Computed values

Formula, Symmetry, System, Method, Remark, Volume [Å³/atom], experiment
Zr₅Li intermetallic, "P4/mmm, tetragonal", -, r2SCAN, -, 22.4, -
PdAg3, Pm-3m, -, PBEsol, -, 16.1, -
V₈Pd intermetallic, "I4/mmm, tetragonal", external pressure of 3 GPa, r2SCAN+SOC, -, 13.2, -
chalcopyrite ZnSnAs₂, -, "(001) biaxial strain, ε = -1%", PET-MAD-S 1.6 (machine-learned potential), -, 25.1, unstrained ZnSnAs2 (I-42d): volume 25.04 Å³/atom (diffraction)
AgIn₃As₂S₂, "P-4m2, tetragonal", external pressure of 3 GPa, HSE06, -, 25.4, -
ordered Si₀.₅Ge₀.₁₂₅Sn₀.₃₇₅, "R3m, rhombohedral", "(0001) biaxial strain, ε = +2%", HSE06, -, 26.4, -
HfPdCuIn, F-43m, +1.5% biaxial strain in the (110) plane, SevenNet-l3i5 (machine-learned potential), -, 17.4, -
Co2Ir2Sb4TeSe3, P1, -, HSE06, -, 19.4, -
Ruddlesden-Popper Ba2SnO4, I4/mmm, +1.6% biaxial strain in the (001) plane, rev-vdW-DF2, -, 16.9, unstrained Ba2SnO4 (I4/mmm): volume 16.17 Å³/atom (diffraction)
InAlP2, R3m, +2% biaxial strain in the (11-20) plane, r2SCAN, -, 23.7, -
Li2O, P42/mnm, +0.75% uniaxial strain along [100], rigid-ion Morse (force field), -, 9.9, unstrained Li2O (Fm-3m): volume 8.22 Å³/atom (diffraction)
SnGe₉Si₂, "P3m1, trigonal", -, LDA, -, 22.9, -
Al₃PAsSb, "C222, orthorhombic", under uniaxial strain of -2% in the [010] direction, r2SCAN, -, 23.9, -
BeOsGe (beryllium osmium germanide), "I4mm, tetragonal", -, TM, -, 12.0, -
PNS, "I2₁2₁2₁, orthorhombic", -, MACE-MPA-0 (machine-learned potential), -, 17.9, -
YSc₂InN₄ (yttrium scandium indium nitride), "P4mm, tetragonal", "(001) biaxial strain, ε = +1.5%", PBEsol, -, 12.6, -
ordered In₀.₅Ga₀.₅Se, "R3m, rhombohedral", -, AM05, -, 23.4, -
ordered Mg₀.₅Zn₀.₅BeS₂, "P-42m, tetragonal", "(001) biaxial strain, ε = +1%", PBEsol, -, 17.5, -
HfNi₅ intermetallic, "Cmmm, orthorhombic", -, HSE06, -, 11.9, -
ZrOHI, R-3m, at 4 GPa, HSE06+D3(BJ), -, 14.2, -
TaTiW8, P-1, -, PET-MAD-S 1.6 (machine-learned potential), -, 16.1, -
ordered Ba₀.₅Sr₀.₅WO₄, "I-4m2, tetragonal", -, r2SCAN, -, 18.1, -
Mn₃FeAl₄ intermetallic, "P4/mmm, tetragonal", -, r2SCAN, doubtful: it relaxed to a cell whose proportions differ from the given one's by over 8%, 13.1, -
chalcopyrite MgSiAs₂, "I-42d, tetragonal", -, LDA, -, 22.9, -
AlNi2, I4/mmm, -, PBEsol, -, 11.2, -
paratellurite (TeO₂), -, -, MS-B86bl, -, 16.1, volume 14.70 Å³/atom (diffraction)
TaSi₂C₃, "P3m1, trigonal", under uniaxial strain of -1% in the [0001] direction, PBEsol, -, 11.5, -
Hf₂CoZnGe₂ (hafnium cobalt zinc germanide), "P3m1, trigonal", -, HSE06, -, 16.0, -
CoIrGe₂Si₂, "R-3m, rhombohedral", -, r2SCAN+rVV10, -, 14.8, -
FrCs₃Pt₂H₄ (francium cesium platinum hydride), "Amm2, orthorhombic", -, r2SCAN, -, 26.7, -
ordered In₀.₄Ga₀.₂Al₀.₄P, "I-4m2, tetragonal", -, r2SCAN, -, 22.4, -
YZnNiGe₂ (yttrium zinc nickel germanide), "I-4m2, tetragonal", -, r2SCAN, -, 16.8, -